First-principles data

Compound  Symmetry  System  Functional  Remark  Result  expt.
palladseite (Pd17Se15)  -  -  r2SCAN meta-GGA  -  shear modulus 34 GPa; modulus of elasticity 93 GPa  -
Hf4Mn2In5  Pbam  -  r2SCAN meta-GGA  -  D_calc 10.29 g/cm3; formation energy with respect to competing phases 41 meV atom⁻¹; E_coh 4.19 eV atom⁻¹; DOS at EF 0.52 per eV per atom  -
Ag2 O11 Te4  P-1  -  r2SCAN meta-GGA  -  high-frequency dielectric constant 5.26; minimum optical phonon frequency at q = 0 38 1/cm; maximum phonon frequency ω_max at Γ (with NAC) 779 1/cm  -
GaAl2P3  Cc  -  HSE06 with spin-orbit coupling where it matters, averaged at 300 K, over all directions  -  direction-averaged hole mass from HSE06 0.62 m₀  -
ordered AlSb0.5As0.5  P-4m2  -  HSE06 hybrid DFT  -  calculated energy band gap 1.34 eV  -
Cd8 Mg3 Sn1 Te12  P1  -  HSEsol  -  formation energy from the elements -0.59 eV atom⁻¹  -
(10-1) Al2 S2 Se2 Zn1 surface  C2  -  r2SCAN+rVV10  -  surface energy per unit area 0.77 J m⁻²  -
Ba1 O2 Sn1  P2_1/c  -  r2SCAN meta-GGA  -  calculated lowest direct bandgap 1.82 eV  -
Tb2Sn2O7  Fd-3m  (211) surface  r2SCAN meta-GGA  may be polar  surface energy per unit area 2.02 J m⁻²  -
(110) Ag1 Ga1 S4 Zn2 surface  I-42m  -  r2SCAN+rVV10  -  surface energy per unit area 0.64 J m⁻²  -
In31 S16 Sn16 Ta1  P2  NSP calculation  r2SCAN+rVV10  -  D_calc 5.26 g/cm3; E_coh 3.30 eV atom⁻¹; DOS at EF 0.048 per eV per atom  -
Al3 N4 Y1  Cm  Cu_i defect  DFT-LDA  -  E_bind (single Cu interstitial) -3.25 eV; ΔV_rel(Cu_i) 20.9 Å^3; net cell magnetic moment change ΔM for one added Cu atom 0.00 Bohr magnetons  -
B4 Mn2 Mo1  Immm  -  r2SCAN meta-GGA  -  B0 260 GPa  -
MnNi6As  Fm-3m  -  r2SCAN meta-GGA  -  formation energy from the elements -0.14 eV atom⁻¹  -
Mn1 Ru5 Sc6  Immm  -  r2SCAN meta-GGA  -  B0 135 GPa  -
ordered HgSe0.5S0.5  R3m  -  r2SCAN+rVV10  -  B0 57 GPa  -
(001) O6 Sb1 Ta1 Ti1 surface  P-1  -  the study of adsorption in HSE06+D4 (starting from r2SCAN's structures)  -  ΔE_ads(CO) at the HSE06-D4 level -0.22 eV  -
Rb2Zn3S4  Ibam  -  r2SCAN meta-GGA  -  mean atomic volume 24.0 Å³/atom  -
Ag2 Cd1 Se4 Sn1  Pm  -  r2SCAN+rVV10  -  net magnetic moment μ 0.00 Bohr magnetons per atom  -
Bi15AlO24  P1  -  r2SCANh  -  mean atomic volume 18.1 Å³/atom  -
(120) As4 Hf1 Ta4 surface  I4/m  -  r2SCAN meta-GGA  -  surface energy per unit area 1.36 J m⁻²  -
O6 Se2 Sr1 Zn1  P2_1/c  -  r2SCAN meta-GGA  -  mean atomic volume 15.7 Å³/atom  volume 15.53 Å³/atom (293 K, diffraction)
Ge2 K2 O5  C2/c  -  HSE06 hybrid DFT  -  calculated energy band gap 5.06 eV  -
Ga1 Nb1 Rh2  I4/mmm  -  r2SCAN+rVV10  -  B0 238 GPa  -
C1 Gd2 O5  Cmcm  -  r2SCAN meta-GGA  -  D_calc 6.67 g/cm3; formation energy with respect to competing phases -38 meV atom⁻¹; E_coh 6.72 eV atom⁻¹  -
Au3 Ho3 Sb4  I-43d  -  r2SCAN meta-GGA  -  formation energy from the elements -0.91 eV atom⁻¹  -
NaHgGe  P21/c  -  r2SCAN meta-GGA  -  shear modulus 16 GPa; modulus of elasticity 41 GPa  -
Fe7 Ge3  R-3m  -  r2SCAN+rVV10  -  formation energy from the elements 0.00 eV atom⁻¹  -
AlHf4N3  P63/mmc  dilute Nb solute  r2SCAN meta-GGA  -  enthalpy of dissolution per Nb atom 0.33 eV; solution energy of Nb at the solubility limit 0.69 eV; volume change per Nb solute atom -2.3 Å^3  -
1T-HfS2  -  -  r2SCAN+D4  -  net magnetic moment μ 0.00 Bohr magnetons per atom  -
O9 Ti2 V4  P-3c1  -  r2SCAN+rVV10  -  net magnetic moment μ 0.00 Bohr magnetons per atom  -
Th2SiI2  P-3m1  -  vdW-DF3-opt2  -  formation energy from the elements -1.03 eV atom⁻¹  -